We ran GGA-PBE on FeNi2TeO6 (R3) ((0001)-plane biaxial strain: +1%) (remark: not the ground state; doubtful) and found that its net spin moment is 0.8 μ_B/atom. We ran PET-OMat-S (machine-learned potential) on zinc blende GaN (F-43m) ((110)-plane biaxial strain: -1.2%) and found that its frequency of the lowest Γ-point optical mode (negative values denote imaginary frequencies) is 523.0 cm⁻¹. We ran GGA-PBE on TeGeO4 (Cmmm) and found that its harmonic mean of the directional hole effective masses is 0.555 m_e. When YAuIn (P-62m) is calculated with WC, the calculated E_gap is 0.0 eV. We ran HSE on Y2Sc2InN5 (I4mm) ((001)-plane biaxial strain: +2%) and found that its calculated E_gap is 1.3 eV. When NiCoAl2 (P4/mmm) (keeping the RuCoAl2 lattice) is calculated with GGA-PBEsol, the mean nearest-neighbor separation is 2.509 Å and the ⟨dNN⟩ (Ni site, 8-fold coordination) is 2.536 Å. When rutile VO2 (P42/mnm) is calculated with PET-OMat-S (machine-learned potential) (remark: doubtful: it relaxed to a cell whose proportions differ from the given one's by over 8%; without LO-TO splitting), the highest-frequency Γ mode without LO–TO splitting is 767 cm⁻¹. Experimentally, VO2 (low-temperature phase, P21/c) has a highest zone-centre phonon of 710 cm⁻¹ (infrared-active, E perpendicular to a_m, infrared spectroscopy). We ran r²SCAN on Mg3Zn3S5Se (P3m1) (uniaxial [11-20] strain of -1.5%) and found that its conduction-band effective mass is 0.23 m_e. We ran GGA-PBE on Fe3AsO7 (R3m) (spins ferromagnetic) and found that its ΔHf is -1.1 eV/atom. When Ca2ZnN2 (I4/mmm) (uniaxial [110] strain of -1.2%) is calculated with HSE06@PBE, the calculated minimum direct band gap is 1.937 eV. In experiments on unstrained Ca2ZnN2 (crystalline Ca2ZnN2, I4/mmm), the smallest direct gap is 1.9 eV (powder). When a free-standing 2D crystal of WTiSe3Te (isotropic in-plane strain of -0.75%) is calculated with GGA-PBE, the mean density of states in a window of roughly ±0.2 eV centred on EF is 0.553 states/eV per atom, the E(ε) − E(0) is 1.474 meV atom⁻¹ and the average in-plane stress (tensile positive) is -0.844 N/m. We ran GGA-PBE on Hf2Zr2C3N (R3m) and found that its V/N is 13 Å³/atom. When SiS2-type BeCl2 (uniaxial [001] strain of +4.5%) is calculated with r2SCAN+D3(BJ), the conduction-band effective mass is 0.65 m_e. When TiSiO4 (P2) ((001)-plane biaxial strain: -1.5%) is calculated with GGA-PBEsol, the distance from O to its farthest first-shell neighbor is 1.812 Å. We ran rSCAN on wurtzite MgO (P63mc) and found that its V/N is 12 Å³/atom. Measurements on MgO (Fm-3m) find a volume of 9.35 Å³/atom (300 K, diffraction). We ran GGA-PBEsol on TiNbBr6 (Fm-3m) (at 1 GPa) and found that its net spin moment is 0.0 μ_B/atom.